DFT results

At the vdW-DF-cx level, HfZrTiSe6 (P312) (at 0.5 GPa) shows a calculated band gap of 0.00 eV.
According to HSE06, WS3 (P4/ncc, #130) (remark: doubtful: it relaxed to a cell whose proportions differ from the given one's by over 8%) has a calculated band gap of 1.83 eV.
In the lab, Si0.5Ge0.5 (alloy, amorphous) shows an optical gap of 1.45 eV (film, hydrogenated a-Si,Ge:H, about 50 at.% Ge, glow discharge, Tauc plot). According to PBEsol, zinc-blende SiGe (+1.5% biaxial strain in the (111) plane) has a calculated band gap of 0.37 eV.
As measured, MgGeO3 (Pbca) has an optical gap of 5.68 eV (polycrystal, 295 K, diffuse reflectance). According to r²SCAN0+SOC, orthorhombic perovskite MgGeO3 has a calculated band gap of 6.63 eV.
According to DSH+SOC, Sn2Ge2Se2STe (Pm, #6) has a calculated band gap of 0.62 eV.
According to HSE06, Cu2InAlSe2S2 (P1, #1) has a calculated band gap of 1.77 eV.
When LaAl (Cmcm) is measured, the band gap is 0 eV (a metal, no gap). At the HSE06 level, LaAl (I4/mmm) shows a calculated band gap of 0.00 eV.
Experiment gives Zn0.5Mg0.5Ga2O4 (alloy, spinel, Fd-3m) a band gap of 4.75 eV (single crystal). At the DD-r²SCANH level, MgZnGa4O8 (R3m, #160) shows a calculated band gap of 5.31 eV.
According to BLYP, Rb2PdF5 (P4/mmm) (+2.4% biaxial strain in the (100) plane, other dimensions held) has a calculated band gap of 0.00 eV.
At the DD-RSH-CAM level, MgCdZn2TeS3 (Cm) shows a calculated band gap of 2.61 eV.
At the HSE06 level, CsHO (Cmc21, #36) (+3% biaxial strain in the (001) plane, other dimensions held) (remark: doubtful: the cell isn't fully relaxed) shows a calculated band gap of 5.01 eV.
In the lab, ZnO0.5S0.5 (alloy) shows a band gap of 2.6 eV (film). At the AM05 level, Zn2OS (I-42d, #122) (-1.2% biaxial strain in the (100) plane) shows a calculated band gap of 1.40 eV.
At the HSE06 level, Zr2AuAg (P4/mmm, #123) (on the lattice of Zr2AuZn) shows a calculated band gap of 0.00 eV.
At the AK13 level, ScGaAl2N4 (P2/m, #10) shows a calculated band gap of 2.43 eV.
When GaAl2N3 (alloy, P63mc) is measured, the band gap is 4.87 eV (film, optical transmittance and reflectance). At the PBEsol level, GaAl2N3 (Imm2, #44) shows a calculated band gap of 3.17 eV.
According to r²SCAN, Cu2CdSiSTe2Se (Cm, #8) (+2.4% shear strain between [100] and [010]) has a calculated band gap of 0.64 eV.
Experimentally, Nb2Pt (P42/mnm) has a band gap of 0 eV (a metal, no gap). According to HSE06, Nb2Pt (P4/nmm) has a calculated band gap of 0.00 eV.
As measured, unstrained SiC (6H, P63mc) has a band gap of 3.02 eV (298 K). At the LAK level, 27R-SiC (+1.6% biaxial strain in the (0001) plane) shows a calculated band gap of 2.77 eV.
At the SCAN level, OsGaAl (I4mm, #107) shows a calculated band gap of 0.27 eV.
According to DD-r²SCANH+SOC, CsGeF3 (R3c, #161) has a calculated band gap of 7.70 eV.
According to HSE06+D3(BJ), ZrSn3Se8 (R-3m) has a calculated band gap of 0.33 eV.
At the PBEsol level, HfZrGe2O8 (Cm) (at 20 GPa) shows a calculated band gap of 4.19 eV.
At the HSE12 level, Y3LiCu2 (P4/mmm, #123) shows a calculated band gap of 0.00 eV.
At the BEEF-vdW level, NaTlTe2 (R-3m) shows a calculated band gap of 0.00 eV.